Calculated properties

Within PBE+U, CaMnGeO5 (space group C2/c, No. 15) is found to have a mean atomic volume of 12 Å3/atom.
A sheet of In3GaSe3S (-1.2% biaxial strain in its plane) was studied in HSE06@PBE, where its theoretical direct gap Eg,dir equals 2.767 eV.
Within r2SCAN, antifluorite K2Se (space group Fm-3m) is found to have a theoretical direct gap Eg,dir of 2.941 eV.
In2AlP2Sb (space group Imm2, No. 44) (biaxial ε∥ = -1%, (001) plane) was studied in LDA, where its theoretical direct gap Eg,dir equals 0.212 eV.
When unstrained SrBi2Ta2O9 (I4/mmm) is measured, the volume is 13.85 Å³/atom (diffraction). paraelectric SBT (space group I4/mmm, No. 139) (biaxial ε∥ = -1%, (001) plane) was studied in r2SCAN, where its mean atomic volume equals 13 Å3/atom.
Within PBE0@PBE, Ba2SrSeO6 (space group R-3) (on the lattice of Ba2SrWO6) is found to have a theoretical direct gap Eg,dir of 4.718 eV.
YSc2In3N6 (space group C2/m, No. 12) was studied in MS2 (remark: doubtful: it includes the strain energy of another functional's geometry), where its enthalpy of formation equals -0.8 eV/atom.
Within PBE+D4, ordered Rb1.5K1.5AgO (space group P-4m2, No. 115) is found to have a mean atomic volume of 33 Å3/atom.
RbPbI2Br (space group Pmmm, No. 47) (relaxed from P21/m) was studied in PET-OMat-S (machine-learned potential), where its enthalpy of formation equals -1.2 eV/atom.
Within PBE, TaMoN (space group R3m, No. 160) is found to have a softest optical mode frequency at q = 0 (negative if unstable) of 97.12 cm-1.
MoSTe (space group P63mc) was studied in PBE+D3(BJ), where its cell length a equals 3.317 Å, its lattice parameter c equals 12.76 Å, its crystal density equals 6.983 g cm⁻³ and its average nearest-neighbor distance ⟨dNN⟩ equals 2.515 Å.
CoZnSiO4 (space group Imma, No. 74) (biaxial ε∥ = -2%, (100) plane) was studied in PBEsol, where its maximum local spin moment equals 2.473 μB, its E_strained − E_unstrained equals 9.593 meV atom⁻¹ and its ⟨σ∥⟩ (tension positive) equals -7.752 GPa.